## AgInGeS4 [I-4], Zn substituting for In, 1 in 5
DFT-HSE06 results
computed largest gap near E<sub>F</sub>: 2.685 eV
computed energy of the lowest unoccupied state relative to the highest occupied state: 0.000 eV

## CdHgC4N4S4 [I-4]
DD-RSH-CAM results
computed largest gap near E<sub>F</sub>: 5.214 eV
computed energy of the lowest unoccupied state relative to the highest occupied state: 5.214 eV
observed: band gap = 3.27 eV

## ScInGaN3 [C2/m], neutral Sc vacancy, 24-atom cell
DD-r2SCANH results
computed largest gap near E<sub>F</sub>: 1.170 eV
computed energy of the lowest unoccupied state relative to the highest occupied state: 0.000 eV
net spin magnetization integrated over the cell: 3 Bohr magnetons
maximum site-projected spin moment: 0.645 Bohr magnetons

## As<sub>4</sub>Ga<sub>3</sub>In<sub>3</sub>Sb<sub>2</sub> [Pmm2, #25], neutral In vacancy (VIn) (site 2 of 3), 24-atom cell
DFT-HSE06 results
computed largest gap near E<sub>F</sub>: 0.224 eV
computed energy of the lowest unoccupied state relative to the highest occupied state: 0.000 eV

## NiGaAlO4 [Imma]
DFT-PBEsol results
remark: not the ground state
computed largest gap near E<sub>F</sub>: 0.841 eV
computed energy of the lowest unoccupied state relative to the highest occupied state: 0.841 eV

## Nb<sub>4</sub>Pt<sub>5</sub>Sn<sub>5</sub> [I-4, #82], neutral Pt vacancy (VPt) (8-fold site), 28-atom cell
MS0 results
computed largest gap near E<sub>F</sub>: 0.711 eV
computed energy of the lowest unoccupied state relative to the highest occupied state: 0.711 eV

## Ti4Pt4GeSi3 [I-42m]
HISS results
computed largest gap near E<sub>F</sub>: 1.900 eV
computed energy of the lowest unoccupied state relative to the highest occupied state: 1.900 eV

## rutile-type zirconium dioxide, neutral O vacancy (VO), 24-atom cell
DFT-r2SCAN results
computed largest gap near E<sub>F</sub>: 2.791 eV
computed energy of the lowest unoccupied state relative to the highest occupied state: 0.956 eV
observed: undoped ZrO2 (P21/c): band gap = 5.5 eV

## CrF<sub>4</sub>Sr [I4/mcm, #140], substitutional S on the F site (SF), 1 in 16
DD-r2SCANH results
computed largest gap near E<sub>F</sub>: 5.787 eV
computed energy of the lowest unoccupied state relative to the highest occupied state: 5.787 eV
net spin magnetization integrated over the cell: 15 Bohr magnetons
maximum site-projected spin moment: 3.322 Bohr magnetons

## Cd<sub>2</sub>HgSe<sub>4</sub>Zn [Amm2, #38], neutral Se vacancy (VSe) (next to 2 Cd and 2 Zn), 32-atom cell
evGW0@r2SCAN results
computed largest gap near E<sub>F</sub>: 1.294 eV
computed energy of the lowest unoccupied state relative to the highest occupied state: 1.294 eV

## Ba<sub>3</sub>NiO<sub>4</sub> [R-3c, #167], substitutional La on the Ba site (LaBa), 1 in 12
MN15 results
remark: doubtful
computed largest gap near E<sub>F</sub>: 3.584 eV

## Bi<sub>3</sub>O<sub>6</sub>Sc [P2<sub>1</sub>/c, #14], substitutional Hf on the Bi site (HfBi) (6-fold site), 1 in 12
DFT-HSE06 results
computed largest gap near E<sub>F</sub>: 1.484 eV
computed energy of the lowest unoccupied state relative to the highest occupied state: 1.484 eV
net spin magnetization integrated over the cell: 1 Bohr magnetons
maximum site-projected spin moment: 0.234 Bohr magnetons

## Hg<sub>5</sub>Te<sub>8</sub>Zn<sub>3</sub> [P1, #1]
DFT-HSE06 results
computed largest gap near E<sub>F</sub>: 0.585 eV
computed energy of the lowest unoccupied state relative to the highest occupied state: 0.585 eV

## wolframite-type ScNbO4 [P2/c]
vdW-DF-C09 results
computed largest gap near E<sub>F</sub>: 3.494 eV
computed energy of the lowest unoccupied state relative to the highest occupied state: 3.494 eV
observed: band gap = 4.8 eV (monoclinic wolframite-type, powder, UV-vis diffuse reflectance)

## Ag<sub>4</sub>BrCl<sub>3</sub> [I-42m, #121]
r2SCANh results
computed largest gap near E<sub>F</sub>: 2.401 eV
computed energy of the lowest unoccupied state relative to the highest occupied state: 2.401 eV

## Al<sub>3</sub>As<sub>2</sub>InP<sub>2</sub> [R3m, #160]
r2SCAN+D3(BJ)-ATM results
computed largest gap near E<sub>F</sub>: 1.621 eV
computed energy of the lowest unoccupied state relative to the highest occupied state: 1.621 eV

## rock-salt YN [Fm-3m], In substituting for Y, 1 in 16
HISS results
computed largest gap near E<sub>F</sub>: 1.908 eV
computed energy of the lowest unoccupied state relative to the highest occupied state: 1.908 eV
observed: undoped YN (Fm-3m): band gap = 1.5 eV

## zinc telluride (ZnTe), substitutional Re on the Zn site (ReZn), 1 in 16
DFT-r2SCAN results
computed largest gap near E<sub>F</sub>: 0.638 eV
computed energy of the lowest unoccupied state relative to the highest occupied state: 0.000 eV
observed: undoped ZnTe (sphalerite, F-43m): band gap = 2.2 eV

## AlBGa<sub>2</sub>N<sub>4</sub> [P-42m, #111], neutral Ga vacancy (VGa), 32-atom cell
DFT-HSE06 results
computed largest gap near E<sub>F</sub>: 1.950 eV
net spin magnetization integrated over the cell: 3 Bohr magnetons
maximum site-projected spin moment: 0.465 Bohr magnetons

## Mg2Cd2S3Se [Cmmm], neutral S vacancy (next to 4 Cd and 2 Mg), 32-atom cell
DFT-HSE06 results
computed largest gap near E<sub>F</sub>: 1.076 eV
computed energy of the lowest unoccupied state relative to the highest occupied state: 1.076 eV

## Ba2AuInO4 [P4/mmm], Tl substituting for In, 1 in 4
mBEEF results
computed largest gap near E<sub>F</sub>: 1.304 eV
computed energy of the lowest unoccupied state relative to the highest occupied state: 1.304 eV

## Ga<sub>2</sub>GeMg<sub>3</sub>O<sub>8</sub> [Cm, #8]
HISS results
computed largest gap near E<sub>F</sub>: 5.027 eV
computed energy of the lowest unoccupied state relative to the highest occupied state: 5.027 eV

## AgKO<sub>2</sub> [Pmmm, #47], neutral K vacancy (VK), 32-atom cell
DFT-PBEsol results
remark: doubtful: the moment doesn't fit the electron count, so bands are partly filled on this k-mesh
computed largest gap near E<sub>F</sub>: 0.700 eV
computed energy of the lowest unoccupied state relative to the highest occupied state: 0.000 eV

## Ca<sub>2</sub>MgS<sub>3</sub> [P-3m1, #164], substitutional Se on the S site (SeS) (next to 6 Ca), 1 in 12
MN15-L results
computed largest gap near E<sub>F</sub>: 3.147 eV
computed energy of the lowest unoccupied state relative to the highest occupied state: 3.147 eV